Simulation summary

Formula	Symmetry	Case	Theory	Remark	Result	lab value
Sr₂TiPbO₆	P4/mmm, tetragonal	-	SevenNet-l3i5 (machine-learned potential)	-	E_f -2.34 eV per atom	-
HgCd₄S₅	R3m, rhombohedral	-	DFT-PBEsol	-	E_f -0.53 eV per atom	-
MgSiSb₂	R3m, rhombohedral	-	DFT (r2SCAN)	-	density of electronic states g(E) within roughly 0.2 eV on either side of the Fermi level 0.274 states/eV per atom; average vF 3.467 10⁵ m/s	-
KCr3O8	C2/m	spins alternating (010) planes	DFT-PBE	-	mass density 2.837 g/cc; average nearest-neighbor distance 1.779 Å	-
Bi₃Sb	R3m, rhombohedral	+0.5% biaxial strain parallel to (0001)	DFT-PBEsol	without LO-TO splitting	highest-frequency Γ mode without LO–TO splitting 128 cm-1	-
ThPd₂Si₂	I4/mmm, tetragonal	+2.4% biaxial strain parallel to (001)	DFT (r2SCAN)	without LO-TO splitting	highest-frequency Γ mode without LO–TO splitting 407 cm-1	-
GaAl₂NP₂	Imm2, orthorhombic	at the lattice parameters of GaAl₂NAs₂	revTPSS	-	computed bandgap 0.42 eV	-
Ba₂AlNbO₆	Fm-3m, cubic	-	DFT-PBEsol	-	compression modulus 174 GPa	-
Ni₃Fe	R-3m, rhombohedral	under an applied pressure of 6 GPa	EAM (force field)	-	volume per atom 10.4 Å3/atom	Ni3Fe (Pm-3m) at ambient pressure: volume = 11.14 Å³/atom (diffraction)
CuFeSe₂	P3m1, trigonal	-1.5% biaxial strain parallel to (0001)	DFT-PBEsol	-	density of electronic states g(E) within roughly 0.2 eV on either side of the Fermi level 1.002 states/eV per atom; average vF 2.139 10⁵ m/s; spin polarisation in the vicinity of the Fermi level -32.60 %; maximum site-projected spin moment 2.974 Bohr magnetons	-
Hf₂Zr₂S₃Se₅	P3m1, trigonal	+3% biaxial strain in (0001), no Poisson relaxation	DFT (r2SCAN)	-	computed bandgap 0.79 eV	-
InGaS₂	P6₃mc, hexagonal	-	PBE0@PBE	-	computed lowest direct bandgap 2.564 eV	-
Pb2SnTiO6	R3m	+2% biaxial strain in the (0001) plane, other dimensions held	DFT-PBE	-	average nearest-neighbor distance 2.091 Å; minimum first-shell distance around O 1.922 Å; d_max from O to its first coordination shell 2.193 Å	-
La₄Mn₃FeSi₄	Pmm2, orthorhombic	+1.5% biaxial strain parallel to (001)	DFT-PBEsol	-	volume per atom 19.8 Å3/atom	-
Cr₂FeRuN	P4/mmm, tetragonal	-	DFT-PBEsol	-	compression modulus 317 GPa	-
LuF₃	P-3m1, trigonal	-	DFT-PBE	doubtful	static k value 11.2	LuF3 (Pnma): static permittivity = 9.093 (along a, 295 K, polarized infrared reflectance)
Ba₂SnTiO₆	P4/mmm, tetragonal	uniaxial [100] strain of +1%	DFT-PBE	-	computed bandgap 1.26 eV	-
TaHf₄C₂N₃	R-3m, rhombohedral	+2.4% biaxial strain in (0001), no Poisson relaxation	PET-OMAD-S (machine-learned potential)	-	strain energy 23.78 meV per atom; average in-plane stress (tensile positive) 13.16 GPa	-
BiSbTe3	-	sheet, -3% biaxial strain in its plane	DFT-PBEsol	-	ionization potential (IP) 4.79 eV	-
CuZr	Pm-3m	-	DFT-PBE	-	density of electronic states g(E) within roughly 0.2 eV on either side of the Fermi level 1.374 states/eV per atom	-
Fe₆CoPd	Amm2, orthorhombic	sheared by +2.25% between the [100] and [010] axes	PW91	-	net magnetic moment μ 2.23 μ_B/atom	-
rock-salt HfC	Fm-3m	-	DFT-PBEsol	-	lattice constant a 4.618 Å; mass density 12.85 g/cc; average nearest-neighbor distance 2.309 Å	a = 4.64 Å (powder, X-ray diffraction), density = 12.67 g/cm³ (NaCl type, X-ray density)
TiNbCN	P3m1, trigonal	-	DFT-PBE	-	volume per atom 10.8 Å3/atom	-
MnCo₃	P4/mmm, tetragonal	+2% biaxial strain parallel to (001)	DFT-PBE	-	volume per atom 11.7 Å3/atom	-
scrutinyite (PbO₂)	-	+2% biaxial strain parallel to (100)	DFT-PBEsol	-	lattice constant a 4.951 Å; lattice parameter b 6.047 Å; c lattice constant 5.590 Å; mass density 9.492 g/cc; average nearest-neighbor distance 2.154 Å; minimum first-shell distance around Pb 2.154 Å	PbO2 (Pbcn): a = 4.948, b = 5.951, c = 5.497 Å (diffraction, on the paper's own axes); unstrained PbO2 (α, columbite, Pbcn): density = 9.8 g/cm³ (X-ray density)
SbBP2	P3m1	-	PBE+D3(BJ)	-	volume per atom 16.6 Å3/atom	-
HfVSi₄	Amm2, orthorhombic	sheared by +6.75% between the [100] and [010] axes	PET-OMat-S (machine-learned potential)	-	strain energy 22.49 meV per atom; τ 7.209 GPa	-
ClF₃	Cmc2₁, orthorhombic	-	DFT (LDA)	-	volume per atom 12.5 Å3/atom	ClF3 (P21/c): volume = 16.09 Å³/atom (diffraction)
ZrSSe	-	free-standing 2D crystal	DFT (LDA)	-	CBM depth below vacuum 5.43 eV	-
Fe₃Ni₄Hg	Pmmm, orthorhombic	+1.6% biaxial strain parallel to (001)	vdW-DF-cx	-	net magnetic moment μ 1.29 μ_B/atom	-
K₂NiZnF₆	P4/mmm, tetragonal	-	PBE+U	-	E_f -2.75 eV per atom	-
B4 ZnO	-	uniaxial [0001] strain of -2%	DFT-PBE	-	computed bandgap 0.76 eV	unstrained ZnO (P63mc): band gap = 3.2 eV (300 K)